trigonal Mg2Al2S5 [P-3m1, #164] was studied in optB86b-vdW, where its atomic volume equals 20.0 A^3/atom.
tetragonal Ti2RuO6 [P4_2/mnm, #136] was studied in r²SCAN, where its atomic volume equals 10.5 A^3/atom.
monoclinic Rb2BaHf4Ge3O16 [Cm, #8] was studied in r²SCANh, where its atomic volume equals 20.6 A^3/atom.
Within r²SCAN, cubic NaTlMg6S8 [Fm-3m, #225] is found to have an atomic volume of 18.6 A^3/atom.
Within r²SCAN, hexagonal MnNb3Se6 [P6_322, #182] is found to have an atomic volume of 21.0 A^3/atom.
Within r²SCAN, PoTe4At5 [I4/mmm] is found to have an atomic volume of 44.3 A^3/atom.
tetragonal PtSnO4 [P-42_1m, #113] was studied in r²SCAN, where its atomic volume equals 11.5 A^3/atom.
Tl3GeTe3 [R-3] was studied in optB88-vdW, where its atomic volume equals 38.7 A^3/atom.
Within r²SCAN+rVV10, trigonal Ge3TeSe2 [P3m1, #156] is found to have an atomic volume of 24.3 A^3/atom.
SrMg2N2 [P-3m1] was studied in HSE06, where its atomic volume equals 14.2 A^3/atom.
Within LAK, orthorhombic BaSrGe [Pnma, #62] is found to have an atomic volume of 37.7 A^3/atom.
SrZn2Sb2 [P-3m1] was studied in r²SCAN+rVV10, where its atomic volume equals 26.8 A^3/atom. As measured, SrZn2Sb2 (P-3m1) has a volume of 27.06 Å³/atom (diffraction).